Simulation summary

When AlB2-type HfB₂ [P6/mmm, No. 191] is calculated with PET-OMAD-S (machine-learned potential) (remark: without LO-TO splitting), the ω_max(Γ) is 762 1/cm.
We ran PBEsol on Zr₅Ga [Cmmm, No. 65] and found that its ΔH_f is -0.2 eV atom⁻¹.
We ran PBEsol on Ba2Ir2Zn [R-3m] and found that its ΔH_f is -0.2 eV atom⁻¹.
We ran vdW-DF-C09 on Mg2CdZnS4 [Cm] and found that its ΔH_f is -1.2 eV atom⁻¹.
We ran PBEsol on Cs₂RbRhF₆ [R-3, No. 148] and found that its ΔH_f is -2.4 eV atom⁻¹.
We ran r²SCAN on MgGeSe₂ [P-3m1, No. 164] and found that its volume is 22 Å³ per atom.
We ran PET-OMat-S (machine-learned potential) on Ti₆PdPt [Pm-3, No. 200] (+2.25% biaxial strain in the (110) plane, other dimensions held) and found that its ΔE vs. the undeformed cell is 15.12 meV/atom and its mean in-plane stress σ_∥ (positive = tensile) is 6.399 GPa.
When Au₂HgCl₂Br₂ [C2, No. 5] is calculated with LDA, the hole effective mass (harmonic mean over directions) is 1.503 mₑ.
We ran SevenNet-l3i5+D3(BJ) (machine-learned potential) on Sc₃YO₆ [R-3, No. 148] and found that its volume is 13 Å³ per atom.
When MgCdZn₂Se₄ [P-42m, No. 111] is calculated with PBEsol (remark: without LO-TO splitting), the ω_max(Γ) is 296 1/cm.
We ran PBEsol on CsRb₂BiF₆ [R3, No. 146] (+1% biaxial strain in the (0001) plane) and found that its lowest optical phonon frequency at Γ (imaginary shown as negative) is 59.36 1/cm, its mean clamped-ion dielectric constant is 2.269, its static refractive index n(0) averaged over directions is 1.506 and its signed birefringence (n_ε − n_ω) is -0.018.
We ran PBEsol on LuRhH₆ [R-3m, No. 166] and found that its bulk modulus K is 89 GPa.
We ran PET-OMat-S (machine-learned potential) on Hg8SeTe7 [P3m1] and found that its bulk modulus K is 32 GPa.
We ran AM05 on MoSe₂ [Pa-3, No. 205] and found that its DOS within ~0.4 eV of E_F is 0.705 states/eV per atom, its DOS spin polarization near E_F is -8.10 % and its maximum atom-resolved spin moment is 1.560 μB.
We ran r²SCAN on In₂GaN₃ [Imm2, No. 44] and found that its ΔH_f is -0.2 eV atom⁻¹.
We ran GW (G₀W₀@PBE) on Rh2O3(II)-type In₂O₃ (+0.75% uniaxial strain along [010]) and found that its calculated electronic band gap is 1.8 eV. As measured, unstrained In2O3 (cubic bixbyite, Ia-3) has a band gap of 2.7 eV (single crystal, photoemission).